DFT results

Compound	Space group	Method	Remark	Result	experiment
AsSeI	P21/c	SCAN	-	heat of formation -0.2 eV atom⁻¹	-
lithiophilite (LiMnPO$_{4}$)	-	RPBE	-	computed band-gap energy 2.8 eV	-
zinc blende ZnS	-	HSE06+D3	-	T$_{Debye}$ 358 K	Debye temperature = 315 K (cubic, 300 K)
ZrSnS3	Pnma	DFT (PBEsol)	the highest polar mode's	TO phonon frequency at Γ 331 cm-1	-
rock-salt TmAs	Fm-3m	rVV10	-	heat of formation -1.5 eV atom⁻¹	formation enthalpy = -72.8 kcal/mol, or -1.58 eV/atom (NaCl structure)
w-InN	-	PBE0	-	shear modulus (isotropic average) 61.9 GPa; Young's modulus of a randomly oriented polycrystal 163 GPa; Poisson's ratio (polycrystalline average) 0.313; second-order elastic constant C$_{11}$ 236 GPa; second-order elastic constant C$_{12}$ 112 GPa; second-order elastic constant C$_{13}$ 93.0 GPa	C12 = 104 GPa (wurtzite, 300 K); InN (P63mc): C11 = 225 GPa (film, grazing-incidence inelastic x-ray scattering), C13 = 108 GPa (film, grazing-incidence inelastic x-ray scattering)
NaSb	P21/c	DFT (PBE)	-	a 6.816 Å; b 6.404 Å; lattice constant c 12.569 Å; angle between the a and c axes 117.30 °	a = 6.8, b = 6.34, c = 12.48 Å (experimental cell quoted from Crystal Structures 1, on the paper's own axes)
wurtzite BeO	P6$_{3}$mc	revPBE	-	highest vibrational frequency at Γ including longitudinal-transverse optical splitting 1053 cm-1	zone-centre LO phonon = 1085 cm⁻¹ (wurtzite, single crystal, A1)